Zr3RuAl3Sn2 (#189) | HISS | theoretical band gap 0.00 eV
SnClI (#12) | DFT (LDA) | volume 31.8 Å³/atom
Zr2GeSiO8 (#82) | HSE06+BSE | binding energy of the lowest direct exciton 0.758 eV | energy of the lowest bright exciton 5.328 eV | refractive index at 589 nm with excitons 2.150
La2S2Te (Immm) | PET-OMAD-S (machine-learned potential) | volume 35.3 Å³/atom
Ag2ZnGa (#119) | optB88-vdW | theoretical band gap 0.00 eV
K2AgSbO4 (#82), -1% isotropic strain within the (001) plane | DFT (LDA) | energy relative to the unstrained cell 0.929 meV/atom | mean in-plane stress, positive in tension -0.849 GPa
SrCaCu2 (#38) | PET-OMat-S (machine-learned potential) (remark: without LO-TO splitting) | highest zone-center phonon 170 cm-1
MgNbI4 (R-3m), on the lattice of MgVI4 | HSE06+D3(BJ) (remark: doubtful: a missing or small moment may come from starting with too little spin, or none) | density of states within about 0.2 eV of the Fermi level 0.394 states/eV per atom
ZrNb3C2N2 (#156) | DFT-PBEsol (remark: without LO-TO splitting) | highest zone-center phonon 664 cm-1
Sc2S2Se (Immm), +2% uniaxial strain along [001] | DFT-HSE06 | theoretical band gap 2.15 eV
chalcopyrite-ordered Ga2SbAs | DFT-HSE06 (remark: without LO-TO splitting) | highest zone-center phonon 257 cm-1
LiTaN2 (I-42d) | DFT-PBEsol | electron effective mass 0.49 m_e
Ba2AuCu (#123) | DFT (LDA) | density of states within about 0.2 eV of the Fermi level 0.853 states/eV per atom
Cd2Zn3SSe4 (#160) | DFT-r2SCAN (remark: without LO-TO splitting) | highest zone-center phonon 317 cm-1
GdGa3O6 (R3), -2.4% uniaxial strain along [0001] | DFT-PBEsol | lowest optical phonon at the zone centre (negative if imaginary) 123.3 cm⁻¹
AuAlSe2 (#84) | PET-MAD-S 1.6 (machine-learned potential) (remark: without LO-TO splitting) | highest zone-center phonon 422 cm-1
YGaSe2 (#6) | HISS | theoretical band gap 1.06 eV
Au2GaAlO4 (#58) | DFT-PBEsol | shear modulus (Hill average) 66.79 GPa | Young's modulus (Hill average) 178.7 GPa | Poisson's ratio (Hill average) 0.337 | longitudinal speed of sound in a polycrystal 5.216 km/s | transverse speed of sound in a polycrystal 2.584 km/s
Lu2RuNi3 (R-3m), -3.6% biaxial strain in the (10-10) plane, other dimensions held | DFT-r2SCAN | lowest optical phonon at the zone centre (negative if imaginary) 115.0 cm⁻¹
NbOsBi (#216) | DFT-PBEsol (remark: without LO-TO splitting) | highest zone-center phonon 179 cm-1
Mg4TaNbN6 (#8) | DFT-HSE06 | theoretical band gap 3.94 eV
CdI2-type silicon disulfide, under uniaxial strain of +1% in the [11-20] direction | HSE06+D3 | volume 18.4 Å³/atom [measured: unstrained SiS2 (I-42d): volume 21.34 Å³/atom (diffraction)]
Hf3NbCN3 (#221) | DFT-r2SCAN | density 12.21 g/cm³ | mean distance to the nearest neighbour 2.263 Å | lattice constant a 4.527 Å | mean distance from the Nb site to its 6 nearest neighbours 2.263 Å
TiPtS2Se2 (#12) | HISS+SOC | theoretical smallest direct gap 1.030 eV